MgZn2Be3Se6 (C222) by r2SCANh -> computed least direct gap 3.80 eV, density 4.48 g/cm³
NaF (Cmcm) by HSE06 -> computed least direct gap 8.17 eV [lab value: NaF (Fm-3m): band gap = 11.5 eV]
NaLuF4 (P1) by r2SCAN -> computed least direct gap 7.95 eV
NaCuZrS3 (Cmcm) by HSE06 -> computed least direct gap 1.42 eV [lab value: band gap = 1.4 eV (powder, diffuse reflectance)]
LiAuSe (Cmme) by HSE06 -> computed least direct gap 2.65 eV
Tl2CoI4 (P21/m) by r2SCAN+U+rVV10 -> computed least direct gap 2.25 eV
LiRhTiO4 (Imma) by LDA -> computed least direct gap 0.91 eV
Li4BiSe2I3 (R-3m) by HSE06 -> computed least direct gap 1.78 eV
Li2Be2O3 (I213) by HSE06 -> computed least direct gap 6.74 eV, density 2.07 g/cm³
RbMgCl3 (P63/mmc) by HSE06 -> computed least direct gap 6.45 eV
InAl3P4 (P21) by r2SCANh -> computed least direct gap 2.64 eV, density 3.07 g/cm³, energy above competing phases 10 meV/atom
SnWO3 (P-1) by r2SCAN+rVV10 -> computed least direct gap 0.62 eV